Simulation summary

SnSi2 [P3m1], (11-20) surface, 6.2 Å film, hydrogen-capped
functional: PBE
slab thickness between the outermost non-H nuclei: 4.310 Å
minimum pair distance r_min (H atoms omitted): 2.357 Å

N4Ti3Zr [#12]
functional: optB88-vdW
density of states N(E) averaged over approximately E_F ± 0.4 eV: 0.414 states/eV per atom

InGaSb2 [P3m1], neutral H interstitial, 36-atom cell
functional: PBEsol
largest displacement magnitude among host-lattice atoms: 0.544 Å

NbW4 (010) surface [#69], film 4.5 angstroms in thickness
functional: PBE
remark: doubtful: it includes the strain energy of another functional's geometry
surface energy per unit area: 3.17 J/m^2

fluorite-type NiSi2
functional: LDA
density of states N(E) averaged over approximately E_F ± 0.4 eV: 0.289 states/eV per atom

hcp Au [P63/mmc], (10-10) surface, 5.0 Å film
functional: r2SCAN
workfunction: 5.59 eV
observed: Au (phase not stated): work function = 5.1 eV (typical value, very clean surface)

N4O3Si3Y2 melilite
functional: PBE
formation energy from the elements: -2.10 eV/atom

PbFCl-type BiBrO
functional: rVV10
volume per atom: 21.7 A^3/atom
observed: volume = 20.64 Å³/atom (diffraction)

Mg6S5Se [P3m1]
functional: LDA
a: 4.001 Å
unit-cell parameter c: 19.48 Å

CdCl3Mg2P [#123]
functional: PET-OMat-S (machine-learned potential)
volume per atom: 21.9 A^3/atom

As7B4Ga3 [#8], neutral gallium monovacancy (site 1 of 3), 42-atom supercell, referenced to the pure elements
functional: SevenNet-l3i5 (machine-learned potential)
formation enthalpy: 0.65 eV

orthorhombic Ag2O4S (010) surface, film 5.7 angstroms in thickness
functional: LDA
calculated min. direct gap: 1.434 eV

HfOTe [#156], substitutional nitrogen impurity at the oxygen site, N doping level: 16.7%
functional: r2SCAN
density of states N(E) averaged over approximately E_F ± 0.4 eV: 0.125 states/eV per atom

MnRbSb [#129], neutral rubidium monovacancy, 24-atom supercell, -1.5% in-plane biaxial strain, (001)-oriented in the ordered crystal's frame, pure-element reservoirs
functional: PBE
remark: doubtful: it includes the strain energy of another functional's geometry
formation enthalpy: 1.25 eV

BeSTeZn [#8]
functional: PBEsol
remark: without LO-TO splitting
highest optical phonon frequency at Γ: 539 cm^-1

MgZnO2 [P-4m2]
functional: HSE06@PBE
calculated band-gap energy: 3.61 eV
observed: Mg0.5Zn0.5O (alloy): band gap = 4.5 eV (film, metastable solid solution)

In4S2SeTe [#6], freestanding sheet, 2 layers thick
functional: r2SCAN+D4
calculated min. direct gap: 1.547 eV

FeSi-type OsSi, neutral osmium monovacancy, supercell size: 32 atoms
functional: PBE
mean outward NN displacement Δr around the defect: -0.188 Å
largest displacement magnitude among host-lattice atoms: 0.212 Å

NbW (100) surface [#65], film 11.2 angstroms in thickness
functional: LDA
workfunction: 4.20 eV

ScNi2 [Fd-3m]
functional: PBEsol
density of states N(E) averaged over approximately E_F ± 0.4 eV: 0.791 states/eV per atom

GeSi6Sn [#111], neutral germanium monovacancy, 32-atom supercell, referenced to the pure elements
functional: LDA
remark: doubtful: it includes the strain energy of another functional's geometry
formation enthalpy: 3.12 eV

In6S5Te, freestanding sheet
functional: LDA
remark: doubtful: it includes the strain energy of another functional's geometry
mixing enthalpy ΔH_mix with respect to InTe and InS in the same 2D structure: 7.491 meV/atom

C3GeSi3Sn [#25]
functional: PBE
density of states N(E) averaged over approximately E_F ± 0.4 eV: 0.143 states/eV per atom

α-Zr
functional: optB88-vdW
calculated band-gap energy: 0.00 eV
observed: band gap = 0 eV (a metal, no gap)

AuGa2, (111) film, about 7 Å thick, with Ge for the outermost Ga
functional: PBEsol+SOC
density of states N(E) averaged over approximately E_F ± 0.2 eV: 0.482 states/eV per atom

Ca3F8Mg [#71]
functional: PET-MAD-S 1.6+D3(BJ) (machine-learned potential)
volume per atom: 14.4 A^3/atom

InLa2Ni2 [#127]
functional: PBEsol
volume per atom: 21.5 A^3/atom

CsBrF6 [R-3], (11-20) surface, 4.0 Å film
functional: r2SCAN+D3(BJ)
calculated min. direct gap: 3.929 eV

tetragonal Ba2Cu3O6Y [#123]
functional: LAK
density of states N(E) averaged over approximately E_F ± 0.4 eV: 0.227 states/eV per atom

ZrGeTe4 [Cmc21], (110) surface, 3.8 Å film
functional: PBEsol
E_vac − E_VBM: 5.06 eV

AuCuSn2 [#164]
functional: PET-MAD-S 1.6 (machine-learned potential)
Voigt–Reuss–Hill shear modulus: 27.65 GPa
Hill-averaged Young's modulus: 74.62 GPa
stiffness matrix element C11: 111.6 GPa
stiffness matrix element C12: 72.05 GPa
stiffness matrix element C13: 56.00 GPa
stiffness matrix element C33: 154.6 GPa

Ag4CsK3Te8Ti2 [#38]
functional: PBEsol
remark: doubtful
reciprocal of the direction-averaged inverse hole effective mass: 0.738 mₑ